Simulation summary

Formula  Space group  Theory  Atomic volume [Å³ per atom]  lab value
Rb2MgO2  #72  r²SCAN+rVV10  18.6  -
B2 TiCo  Pm-3m  DFT (r2SCAN)  13.3  -
Rb3(SeH)Se  #14  r²SCAN+rVV10  33.6  -
Cs3AcF6  #14  DFT (r2SCAN)  26.3  -
Pr2NBrCl2  #72  r²SCAN+rVV10  25.2  -
KAu6In4  P-6  r²SCAN+rVV10  21.7  -
AgCuMg28Al2O32  #65  r²SCANh  9.3  -
ZrNi3Ga2  P-3m1  DFT (r2SCAN)  13.7  -
Zr3BS3  P21/m  DFT (r2SCAN)  19.0  -
Ta2Cr2C3  #12  DFT (PBEsol)  10.7  -
Sr16Sc15SbO40  Cm  DFT (r2SCAN)  14.7  -
alpha-Co2Si  -  DFT (r2SCAN)  10.4  volume 10.89 Å³/atom (diffraction)
NdNi4In  F-43m  DFT (r2SCAN)  14.8  -
Ag6MgS4  P42/nmc  DFT (r2SCAN)  21.5  -
NdBiO2Br2  #99  r²SCAN+D4  20.8  -
CaY2S4  #62  DFT (r2SCAN)  23.7  -
Bi2Te3  #12  r²SCAN+rVV10  34.7  Bi2Te3 (R-3m): volume 33.95 Å³/atom (diffraction)
Pr15ScI16O80  #5  DFT (r2SCAN)  14.7  -
La11In8Ga12HfO48  #22  r²SCANh  13.4  -
Hf2CuSb3  #115  DFT (r2SCAN)  21.7  volume 22.03 Å³/atom (diffraction)
RbC4O4N3H2  #14  DFT (r2SCAN)  11.9  volume 11.94 Å³/atom (298 K, diffraction)
rock-salt YSe  -  DFT (r2SCAN)  23.9  volume 23.76 Å³/atom (diffraction)
Ti2NbO6  #65  DFT (r2SCAN)  10.9  -
La3CuGeS7  #173  hybrid DFT (HSE06)  22.8  volume 22.41 Å³/atom (296 K, diffraction)
Sr3Al2O6  #146  DFT (r2SCAN)  15.4  -
TlBiS2  #14  hybrid DFT (HSE06)  30.1  TlBiS2 (R-3m): volume 26.59 Å³/atom (295 K, diffraction)
ZrNbB3  Cmcm  DFT (r2SCAN)  10.7  -
NaCrSi2O6  #15  r²SCAN+U  10.5  volume 10.47 Å³/atom (diffraction)
thortveitite-type Cu2As2O7  -  DFT (r2SCAN)  12.3  Cu2As2O7 (C2/c): volume 12.40 Å³/atom (293 K, diffraction)
η-W3Fe3C  -  DFT (r2SCAN)  12.5  -
Pr24Mg7Ti  P4/mmm  DFT (r2SCAN)  32.4  -
Ba2Cd6In  #164  r²SCAN+rVV10  27.6  -